Crystal	Space group	Case	Method	Remark	Result	expt.
Cd8Os3Nb5O28	R-3m	-	r2SCAN meta-GGA	-	average volume per atom 12.5 Å^3/atom	-
Zr2TaFe6	P-3m1	-	r2SCAN meta-GGA	-	G 91 GPa; Young's modulus (Y) 228 GPa	-
monoclinic Ti2Co3YN4	C2/m	-	r2SCAN meta-GGA	-	crystallographic density Dx 6.26 g/cm^3; ΔE vs. competing phases 116 meV/atom; cohesive energy 5.77 eV per atom; electronic density of states at the Fermi level N(EF) 0.28 per eV per atom	-
cubic BiPd2Sc	Fm-3m	-	r²SCAN+rVV10	-	average volume per atom 18.6 Å^3/atom	-
monoclinic W2Te3	P2_1/m	-	r²SCAN+rVV10	-	formation energy 0.14 eV per atom	-
Rh5As4P	P21/c	-	r²SCAN+rVV10	-	crystallographic density Dx 9.28 g/cm^3; ΔE vs. competing phases 79 meV/atom; cohesive energy 5.06 eV per atom; electronic density of states at the Fermi level N(EF) 0.42 per eV per atom	-
orthorhombic VNbS4	Pbcm	-	r²SCAN+rVV10	-	average volume per atom 18.7 Å^3/atom	-
Fr5InTe4	I222	-	r²SCAN+rVV10	-	average volume per atom 56.8 Å^3/atom	-
triclinic NbSiO4	P1	-	r2SCAN meta-GGA	-	formation energy -2.87 eV per atom	-
orthorhombic SnCdBaTe4	Ama2	-	r²SCAN+rVV10	-	magnetization M 0.00 μB/atom	-
rhombohedral Ga2CrV4Ti	R3m	-	r2SCAN meta-GGA	-	average volume per atom 14.4 Å^3/atom	-
orthorhombic NiMnSc6	Pnma	-	r2SCAN meta-GGA	-	magnetization M 0.00 μB/atom	-
tetragonal Be15SiB2C6	P-4m2	-	G0W0 with the Wannier-Mott model (from r²SCAN)	estimated for the indirect exciton, with the direct one at 1.32 eV, and with the binding by the Wannier-Mott model	computed Eg^opt (G0W0+BSE) 1.26 eV	-
triclinic Bi2Cu4O	P-1	-	r²SCAN+rVV10	-	formation energy -0.24 eV per atom	-
hexagonal ordered TiTa0.5Nb3.5Te8(0001)	P-6m2	-	r²SCAN+rVV10	-	E_surf 0.65 J/m^2	-
orthorhombic CsInAsO4F	Pna2_1	-	HSEsol	-	average volume per atom 17.0 Å^3/atom	-
orthorhombic Ga2BeTe2	Pnna	-	r²SCAN+rVV10	-	average volume per atom 25.9 Å^3/atom	-
cubic Ga2CoMn3Ti2(310)	Pn-3m	-	r2SCAN meta-GGA	-	E_surf 1.91 J/m^2	-
ScTiOsO6	P321	-	r²SCAN+U	-	spin-spiral stabilization energy relative to the most stable collinear configuration 0.0 meV per magnetic atom; proportion of the spin-twist energy penalty cancelled by competing interactions 15 %; angle away from parallel or antiparallel alignment for the spiral's nearest rotating spins 0.00 degrees; magnitude of the spin-spiral wave vector q 0 ° per nm	-
Y3ScCu4Ge2Si2	Cmc21	-	r²SCAN+rVV10	-	average volume per atom 17.7 Å^3/atom	-
monoclinic Al2Mg2O5	P2/m	-	r2SCAN meta-GGA	-	magnetization M 0.00 μB/atom	-
tetragonal SrI2Br4	I4/mcm	-	r²SCAN+rVV10	-	computed band gap 0.65 eV	-
MnS	P63/mmc	-	r²SCAN+rVV10	-	average volume per atom 16.8 Å^3/atom	MnS (F-43m): volume = 21.95 Å³/atom (diffraction)
orthorhombic AlIn2FeO6	Ibca	-	r²SCAN+U	-	maximum local moment m_max 3.99 μB; magnetization 0.00 T; energy gain of the FM state over the most stable alternative spin configuration -11 meV per magnetic atom	-
Mn2IrAl	P4/mmm	-	r2SCAN meta-GGA	-	G 92 GPa; Young's modulus (Y) 231 GPa	-
trigonal ReTi2LaSrKO9	P3c1	-	r²SCAN+U	-	formation energy -3.03 eV per atom	-
orthorhombic BiAuRb2	Cmcm	-	r2SCAN meta-GGA	-	magnetization M 0.00 μB/atom	-
monoclinic ordered NiGe0.75Si0.25	P2_1/m	-	r2SCAN meta-GGA	-	magnetization M 0.00 μB/atom	-
tetragonal Ba4P2S	I-42d	light: lamp, lifetime: 1, gap: HSE06, bands: semilocal	HSE06, with r²SCAN's spin-orbit correction	-	computed band-gap energy (Eg) in the PV cell 1.89 eV	-
triclinic In5Cs9Si7O26	P1	-	r²SCANh	-	computed direct band gap 1.97 eV; crystallographic density Dx 4.97 g/cm^3; ΔE vs. competing phases 97 meV/atom	-
orthorhombic Al2MgSe4	Pnma	-	HSE06 hybrid DFT	-	computed band gap 3.14 eV	-
AlPO4	Cm	-	r2SCAN meta-GGA	-	crystallographic density Dx 2.16 g/cm^3; ΔE vs. competing phases 1079 meV/atom; cohesive energy 4.84 eV per atom	AlPO4 (berlinite (trigonal), P3121): density = 2.62 g/cm³ (from lattice parameters)